DFT results

| Compound | Symmetry | Theory | Volume [Å³ per atom] | measured |
|---|---|---|---|---|
| Mg<sub>6</sub>RhAg<sub>2</sub> | P-3m1, #164 | r2SCAN | 18.3 | - |
| Cu<sub>2</sub>AgZn<sub>8</sub> | C2/m, #12 | r2SCAN | 13.7 | - |
| herderite (CaBe(PO<sub>4</sub>)F) | - | r2SCAN | 11.1 | volume = 11.29 Å³/atom (diffraction) |
| CuNb3Se6 | P63/mcm | r2SCAN | 20.5 | - |